Simulation summary

Ba4Sn2SO7 (space group C2/m) by DFT-HSE06 → mean electron mass 0.44 m_e
CsZnP (space group P-6m2) by optB88-vdW → elastic Debye temperature 262.7 K
Ca2Rh3Zn (space group R-3m), uniaxially strained by +2% along [0001] by DFT-r2SCAN → volume 17.9 Å³/atom
Mn5Fe2Ni7 (space group P4/mmm), +1.2% biaxial strain in the (001) plane by PBEsol+DMFT → largest lasting moment of a d shell in the paramagnet 3.576 μB, largest instantaneous moment of a d shell 3.721 μB
RuH3 (space group Pm-3m) by PBEsol+SOC → density of states within about 0.2 eV of the Fermi level 0.344 states/eV per atom
β-FeSi2, under biaxial strain of -3% in the (010) plane, other dimensions fixed by mTASK → hole mass (harmonic mean over directions) 0.297 m_e; vs observed: unstrained FeSi2 (Cmce): hole mass 0.9 m_e (multi-band fit to Udono's measured conductivity)
MgLu3Rh3Zn2 (space group Amm2) by DFT-r2SCAN → density of states within about 0.2 eV of the Fermi level 0.471 states/eV per atom
Cu4Al (space group P213), +2% (110) biaxial strain by DFT-PBEsol (remark: doubtful) → density of states within about 0.4 eV of the Fermi level 0.307 states/eV per atom
KVHFCl2 (space group Pmmm) by DFT-HSE06 → net moment 0.33 μB/atom
MgGeO2 (space group I4mm) by DFT (LDA) → calculated band gap 1.52 eV
Ga2TeS (space group R3m), uniaxially strained by -2% along [1-100] by evGW0@r²SCAN → calculated band gap 1.71 eV
NaHSe (space group P21/m) by DFT-r2SCAN → bulk modulus 20 GPa
C18H8N4Te2 (space group C2/m), at 1 GPa by r²SCAN+D3(BJ) → lattice constant a 10.69 Å, lattice constant b 18.75 Å, lattice constant c 3.296 Å, density 2.705 g/cm³, mean distance to the nearest neighbour 1.271 Å
Ti4MoGa (space group P4/mcc) by DFT-PBEsol → elastic constant C33 206.2 GPa, elastic constant C44 48.63 GPa, Poisson's ratio (Hill average) 0.377, longitudinal speed of sound in a polycrystal 5.466 km/s, transverse speed of sound in a polycrystal 2.426 km/s, elastic Debye temperature 320.0 K
V2Sn (space group I4/mmm), +4.5% biaxial strain in the (001) plane by DFT-HSE06 → density of states within about 0.2 eV of the Fermi level 0.320 states/eV per atom, mean Fermi velocity 4.928 10⁵ m/s
TiCl2 (space group Fmm2) by DD-RSH-CAM → calculated smallest direct gap 1.574 eV